Computed values

Calculations on monoclinic Sn3Ge2SiN8 in C2/m, monoclinic (uniaxially strained by +1% along [001]) with PET-OMat-S (machine-learned potential) yield a cell volume per atom of 11.6 Å³ per atom.
As measured, K3Bi (P63/mmc) has a volume of 45.17 Å³/atom (diffraction). Calculations on hexagonal K3Bi in P63/mmc with PET-OMAD-S (machine-learned potential) yield a cell volume per atom of 44.0 Å³ per atom.
With PET-OMat-S (machine-learned potential), we obtain for Au2Ni2In in P3m1 a cell volume per atom of 16.3 Å³ per atom.
Calculations on thiospinel NiFe2S4 with GGA-PBEsol yield a cell volume per atom of 14.1 Å³ per atom.
Calculations on trigonal SrGeTeS6 in P-31m, trigonal with PET-OMAD-S (machine-learned potential) yield a cell volume per atom of 24.3 Å³ per atom.
As measured, unstrained SiO2 (P3221) has a volume of 13.03 Å³/atom (diffraction). With PET-OMat-S (machine-learned potential), we obtain for α-quartz SiO2 in P3121 (-2% biaxial strain in the (0001) plane) a cell volume per atom of 12.9 Å³ per atom.
In the lab, InF3 (R-3c) shows a volume of 15.19 Å³/atom (diffraction). Calculations on rhombohedral indium(III) fluoride in R-3c, rhombohedral with GGA-PBEsol yield a cell volume per atom of 15.0 Å³ per atom.
Calculations on In3AlN4 in Pm (-1.5% uniaxial strain along [010]) with PET-MAD-S 1.6 (machine-learned potential) yield a cell volume per atom of 14.0 Å³ per atom.
Calculations on tetragonal K2OsCl5Br in I4mm, tetragonal ((001) biaxial strain, ε = -1.5%) with GGA-PBE yield a cell volume per atom of 28.1 Å³ per atom.
Experimentally, CoFe (Pm-3m) has a volume of 11.66 Å³/atom (diffraction). With GGA-PBE, we obtain for rhombohedral CoFe in R-3m, rhombohedral a cell volume per atom of 11.3 Å³ per atom.
With GGA-PBE, we obtain for trigonal Hf4Al2CN in P-3m1, trigonal ((0001) biaxial strain, ε = -2.4%) a cell volume per atom of 15.8 Å³ per atom.
Calculations on Co3Ni5B4 in Amm2 with GGA-PBE yield a cell volume per atom of 8.7 Å³ per atom.
Measurements on unstrained TiO2 (P42/mnm) find a volume of 10.41 Å³/atom (diffraction). With GFN1-xTB (tight binding), we obtain for TiO2 in P3221 (+0.8% biaxial strain in the (0001) plane) a cell volume per atom of 17.1 Å³ per atom.
Experimentally, AgCuS (Cmcm) has a volume of 18.00 Å³/atom (diffraction). Calculations on AgCuS in Cmcm with DFT-LDA (remark: doubtful: it relaxed to a cell whose proportions differ from the given one's by over 8%) yield a cell volume per atom of 16.4 Å³ per atom.
With RPBE, we obtain for rhombohedral Mg2TiSiO6 in R3, rhombohedral (P = 9 GPa) a cell volume per atom of 9.6 Å³ per atom.
Experiment gives unstrained Na2ZnSiO4 (Pc) a volume of 12.51 Å³/atom (diffraction). With r2SCAN meta-GGA, we obtain for monoclinic sodium zinc orthosilicate in Pc, monoclinic ((001) biaxial strain, ε = -1.2%) a cell volume per atom of 12.3 Å³ per atom.
With GFN1-xTB (tight binding), we obtain for orthorhombic CoNi4Si10 in Immm, orthorhombic ((100) biaxial strain, ε = -1%) a cell volume per atom of 14.5 Å³ per atom.
As measured, unstrained LiBeAs (P4/nmm) has a volume of 14.57 Å³/atom (diffraction). Calculations on tetragonal LiBeAs in P4/nmm, tetragonal ((110) biaxial strain, ε = +2.25%) with SevenNet-0 (machine-learned potential) yield a cell volume per atom of 14.7 Å³ per atom.
Calculations on wurtzite GaSb in P63mc (+3.6% biaxial strain in the (0001) plane) with GGA-PBEsol yield a cell volume per atom of 30.1 Å³ per atom.
With GGA-PBEsol, we obtain for monoclinic Ge2Bi2Te5 in Cm, monoclinic ((010) biaxial strain, ε = -2%) a cell volume per atom of 30.1 Å³ per atom.
As measured, ZnTe (F-43m) has a volume of 28.08 Å³/atom (diffraction). With PET-OMat-S (machine-learned potential), we obtain for ZnTe in Cmcm a cell volume per atom of 24.2 Å³ per atom.
With MACE-MPA-0 (machine-learned potential), we obtain for cubic TaMg in Pm-3m, cubic a cell volume per atom of 18.5 Å³ per atom.
Calculations on rhombohedral NaLiNb2O6 in R3, rhombohedral ((0001) biaxial strain, ε = +0.8%) with GGA-PBE yield a cell volume per atom of 12.5 Å³ per atom.
Calculations on Ba2Cu2PSb in P-6m2 (-1% biaxial strain in the (0001) plane) with PET-OMat-S (machine-learned potential) yield a cell volume per atom of 26.4 Å³ per atom.
In experiments on CuInO2 (R-3m) at ambient pressure, the volume is 13.60 Å³/atom (diffraction). Calculations on tetragonal copper indium oxide in P4mm, tetragonal (P = 4 GPa) with PET-OMat-S (machine-learned potential) yield a cell volume per atom of 12.2 Å³ per atom.
Calculations on orthorhombic Ba2Zn3O5 in Immm, orthorhombic (P = 4 GPa) with PET-OMAD-S (machine-learned potential) yield a cell volume per atom of 13.6 Å³ per atom.
Calculations on orthorhombic W2GeSiTe8 in Pmmm, orthorhombic with GGA-PBEsol yield a cell volume per atom of 28.6 Å³ per atom.
Calculations on monoclinic GeSi3O8 in C2, monoclinic with PET-OMat-S+D3(BJ) (machine-learned potential) yield a cell volume per atom of 14.0 Å³ per atom.
Calculations on monoclinic In2ScAlN4 in Cm, monoclinic (uniaxially strained by -1% along [100]) with WC yield a cell volume per atom of 13.9 Å³ per atom.
Experimentally, unstrained SnSb (Fm-3m) has a volume of 28.79 Å³/atom (diffraction). Calculations on tetragonal tin antimonide in P4/mmm, tetragonal (uniaxially strained by +1.5% along [110]) with PET-OMAD-S (machine-learned potential) yield a cell volume per atom of 28.3 Å³ per atom.
With DFT-LDA, we obtain for gamma-TiH in P42/mmc (at 7.5 GPa) a cell volume per atom of 9.0 Å³ per atom.
Experiment gives MnCr2O4 (Fd-3m) a volume of 10.72 Å³/atom (diffraction). With rigid-ion Morse (force field), we obtain for cubic manganese chromite in F-43m, cubic a cell volume per atom of 11.0 Å³ per atom.